Calculated properties

With PBEsol+DMFT, we obtain for VF2Cl2 (space group P2/c) (at 4.5 GPa) a largest long-lived d-shell local moment in the paramagnetic state of 1.030 μ_B, a largest instantaneous d-shell magnetic moment of 1.588 μ_B and a quasi-particle mass in units of the bare band mass of 4.769.
With PBEsol, we obtain for monoclinic Cd6S4TeSe (space group Cm, No. 8) a volume of 26.6 Å³ per atom.
With HSE06, we obtain for MnP-type NiSi (space group Pnma) (+2.25% uniaxial strain along [010]) a density of states N(E) averaged over approximately E_F ± 0.2 eV of 0.175 states/eV per atom, an E_strain of 2.845 meV atom⁻¹ and a tension-positive uniaxial stress of 2.736 GPa.
Calculations on orthorhombic SrMgPt2Ga4 (space group Amm2, No. 38) with PBEsol yield a volume of 18.5 Å³ per atom.
With HSEsol, we obtain for orthorhombic MnCo (space group Pmma, No. 51) (ε_biax = +1% in the (001) plane, all other strains zero) a frequency of the lowest Γ-point optical mode (negative values denote imaginary frequencies) of 162.4 cm-1.
Calculations on triclinic Ag2LiAsTeSe3 (space group P1, No. 1) with PET-OMAD-S (machine-learned potential) yield a heat of formation of -0.21 eV atom⁻¹.
With r2SCAN+D3(BJ), we obtain for tetragonal ZrTa3Si4Te4 (space group I4mm, No. 107) ((001) plane strained biaxially by +2.4%) (remark: without LO-TO splitting) a highest Γ-point phonon frequency of 390 cm-1.
With PET-OMAD-S (machine-learned potential), we obtain for rhombohedral IrPdO2 (space group R-3m, No. 166) a C44 of 36.28 GPa, a polycrystalline Poisson's ratio ν (Hill average) of 0.388, a polycrystalline P-wave velocity of 4.942 km/s, a polycrystalline transverse sound velocity of 2.115 km/s and a Debye temperature Θ_D from the average sound velocity of 307.2 K.
With HISS+SOC, we obtain for monoclinic Zr2MoTiSi4 (space group Pm, No. 6) a density of states N(E) averaged over approximately E_F ± 0.2 eV of 0.332 states/eV per atom.
With MACE-MPA-0 (machine-learned potential), we obtain for rhombohedral ordered Mg0.2Hg0.8S0.6Te0.4 (space group R3m, No. 160) a Voigt–Reuss–Hill shear modulus of 13.91 GPa, an isotropic Young's modulus in the Voigt–Reuss–Hill (VRH) scheme of 37.43 GPa, a C11 of 62.20 GPa, a C12 of 34.57 GPa, a C13 of 25.33 GPa and a C33 of 68.77 GPa.
Calculations on VRh2Ir (space group P4/mmm) with PBEsol yield a heat of formation of -0.43 eV atom⁻¹.
With HSE06, we obtain for SrTe (space group P63/mmc) (+1.2% uniaxial strain along [11-20]) a calculated energy gap of 2.59 eV. When unstrained SrTe (Fm-3m) is measured, the smallest direct gap is 3.6 eV (optical spectroscopy).
Calculations on B2 BaTe with r²SCAN yield a volume of 38.2 Å³ per atom. In the lab, BaTe (Fm-3m) shows a volume of 42.62 Å³/atom (diffraction).
Calculations on SrLa2ZrO6 (space group R-3) with PBEsol yield a static dielectric constant κ of 25.2.
With PBEsol, we obtain for trigonal ordered PbGe0.5Sn0.5 (space group P3m1, No. 156) a density of states N(E) averaged over approximately E_F ± 0.2 eV of 0.214 states/eV per atom, a Voigt–Reuss–Hill shear modulus of 14.30 GPa, an isotropic Young's modulus in the Voigt–Reuss–Hill (VRH) scheme of 38.06 GPa, a C11 of 56.93 GPa, a C12 of 27.41 GPa and a C13 of 26.91 GPa.
With PBEsol, we obtain for tetragonal CaAuSi (space group P4/nmm, No. 129) (with the lattice vectors of CaRhSi) a bulk resistivity at room temperature of 44.0 micro-ohm cm.
With PBEsol, we obtain for TiNbCN (space group P-3m1) (on the lattice of TiMoCN) a 300 K lattice-scattering resistivity in the basal plane of 35.15 micro-ohm cm, a ρ_c (phonon-limited, 300 K) of 53.23 micro-ohm cm, an electron-phonon coupling parameter of 0.401 and an average distance an electron travels between collisions at 300 K of 4.644 nm.
With r²SCAN, we obtain for rhombohedral Na2Li2CaP2 (space group R-3m, No. 166) a crystal density of 1.970 g/cm3, a nearest-neighbor distance averaged over all atoms of 2.729 Å, a unit-cell edge length a of 4.390 Å, a c lattice constant of 24.53 Å and a mean bond length between the Ca site and its 14 nearest neighbours of 3.122 Å.
Calculations on tetragonal Na2TlNbO4 (space group I-42m, No. 121) ((001) plane strained biaxially by -1%) with GAM yield a volume of 17.9 Å³ per atom.
With LDA, we obtain for monoclinic Bi2Te2Se (space group Cm, No. 8) (remark: doubtful: it includes the strain energy of another functional's geometry) a heat of formation of -0.24 eV atom⁻¹. Experimentally, Bi2Te2Se (R-3m) has a formation enthalpy of -102 kJ/mol (at 298 K, by electromotive force measurements).
With r2SCAN+SOC, we obtain for rhombohedral ordered Nb0.5Ta0.5C (space group R-3m, No. 166) a volume of 11.2 Å³ per atom.
Calculations on CdZrAg (space group P63/mmc) with PET-MAD-S 1.6 (machine-learned potential) yield a bulk modulus B of 92 GPa.
Calculations on tetragonal ordered Mg0.5Cd0.5Sc4Zr (space group I4/mmm, No. 139) with PBEsol yield a volume of 22.7 Å³ per atom.
Calculations on trigonal BeCd3STe3 (space group P3m1, No. 156) with HSE06 yield a calculated energy gap of 1.25 eV.
Calculations on monoclinic Pb2ZnO2Cl2 (space group C2/m, No. 12) with r2SCAN+rVV10 yield a volume of 19.7 Å³ per atom.
With PBEsol, we obtain for monoclinic NaSbSe3 (space group C2/m, No. 12) (remark: without LO-TO splitting) a highest Γ-point phonon frequency of 246 cm-1.
Calculations on monoclinic Li2ZrSe3 (space group C2/m, No. 12) with PBEsol (remark: doubtful) yield an average high-frequency dielectric constant of 9.528 and a zero-frequency electronic refractive index (directional average) of 3.087.
With PBEsol, we obtain for CsAuCdTe2 (space group Cmme) a frequency of the lowest Γ-point optical mode (negative values denote imaginary frequencies) of -26.59 cm-1.
Calculations on cubic Cu2Ge (space group Fm-3m, No. 225) with HSE06 yield a frequency of the lowest Γ-point optical mode (negative values denote imaginary frequencies) of 136.5 cm-1.
Calculations on Sn2SiC (space group P3m1) with PET-MAD-S 1.6 (machine-learned potential) yield a frequency of the lowest Γ-point optical mode (negative values denote imaginary frequencies) of 20.58 cm-1.
Calculations on orthorhombic Pt2Cu3Ag3 (space group Fmmm, No. 69) with HSE12 (remark: doubtful: the cell and its end members may not have kept one structure) yield an energy relative to the composition-weighted average of PtCu3 and PtAg3 in their Pm-3m forms of 60.06 meV atom⁻¹.
Calculations on rhombohedral MgLu2GeO6 (space group R3, No. 146) with PBEsol (remark: without LO-TO splitting) yield a highest Γ-point phonon frequency of 661 cm-1.